DFT results

With GAM, we obtain for antifluorite distrontium silicide (-0.8% biaxial strain parallel to (001)) a volume of 36 Å³/atom. Measurements on unstrained Sr2Si (Pnma) find a volume of 33.35 Å³/atom (diffraction).
Calculations on Hf2Bi in I4/mmm with r²SCAN+rVV10 yield a density of states within about 0.2 eV of the Fermi level of 0.778 states/eV per atom.
With SevenNet-0 (machine-learned potential), we obtain for Ba4SrTe5 in R-3m (under uniaxial strain of +3.6% in the [0001] direction) a lowest optical phonon at the zone centre (negative if imaginary) of 26.31 cm⁻¹.
With PET-MAD-S 1.6 (machine-learned potential), we obtain for CaSr5As4 in P-3m1 a volume of 32 Å³/atom.
With GGA-PBEsol, we obtain for Al7P2As2Sb3 in I-4m2 a volume of 25 Å³/atom.
With HSE06, we obtain for AgZnAlS3 in Cm a density of 3.918 g/cm³, a mean distance to the nearest neighbour of 2.307 Å, a lattice constant a of 12.96 Å, a lattice constant b of 3.804 Å, a lattice constant c of 5.667 Å and a β of the conventional cell of 115.9 °.
With r²SCAN, we obtain for Zn6S2Te3Se in P1 a hole mass (harmonic mean over directions) of 0.324 m_e.
Calculations on nitrous oxide (N2O) in Pnma with r²SCAN+D3(BJ) yield a lowest optical phonon at the zone centre (negative if imaginary) of 26.39 cm⁻¹.
With r²SCAN+D3(BJ)-ATM, we obtain for Cd3Be3S2Se4 in P3m1 a mean electron effective mass of 0.22 m_e.
Calculations on Sn5Ge4Si in R3m with HSE06 yield a formation energy of 0.1 eV/atom.
Calculations on LuScZnIn in I4/mmm with r²SCAN+D3(BJ)-ATM yield a volume of 21 Å³/atom.
With LC-ωPBE, we obtain for wurtzite cadmium sulfide in P63mc (under uniaxial strain of +2% in the [0001] direction, other dimensions fixed) a theoretical band gap of 7.0 eV. As measured, unstrained CdS (P63mc) has a band gap of 2.4 eV (295 K).
Calculations on HfSn2GeO8 in Imm2 with PET-OMat-S+D3(BJ) (machine-learned potential) yield a bulk modulus of 194 GPa.
With r²SCAN, we obtain for Sn3Si7 in I-4m2 (-0.5% biaxial strain parallel to (001)) (remark: without LO-TO splitting) a highest zone-center phonon frequency of 470 cm-1.
Calculations on TiTa2Sb in P42/mmc with BEEF-vdW yield a formation energy of -0.1 eV/atom.
With GLLB-SC, we obtain for CdPbSSe in P-6m2 a theoretical smallest direct gap of 1.307 eV.
With GGA-PBEsol, we obtain for VTa3Nb2C6 in P3m1 (keeping the HfTa3Nb2C6 lattice) a density of states within about 0.4 eV of the Fermi level of 0.397 states/eV per atom.
Calculations on primitive-mixed CuAu CZTS (-2.4% biaxial strain parallel to (001)) with GGA-PBEsol yield a lowest optical phonon at the zone centre (negative if imaginary) of 64.24 cm⁻¹.
Calculations on Sr2SiN2F2 in P-3m1 with LDA yield a mean electron effective mass of 0.52 m_e.
With GGA-PBEsol, we obtain for ZrAuCd2 in P4/mmm a density of states within about 0.2 eV of the Fermi level of 0.815 states/eV per atom and a mean Fermi velocity of 4.370 10⁵ m/s.
With GGA-PBEsol, we obtain for Rh2Zr3Cd in Fmmm an elastic Debye temperature of 264.7 K.
With GGA-PBEsol, we obtain for Ag2PbBr4 in C2/m (-0.75% biaxial strain parallel to (010)) a mean in-plane stress, positive in tension of -0.136 GPa.
Calculations on Ga2Al2N3P in Cmm2 (+1.5% biaxial strain parallel to (001)) with GGA-PBEsol (remark: without LO-TO splitting) yield a highest zone-center phonon frequency of 588 cm-1.
Calculations on Ir7In in Fm-3m with SOGGA yield a volume of 14 Å³/atom.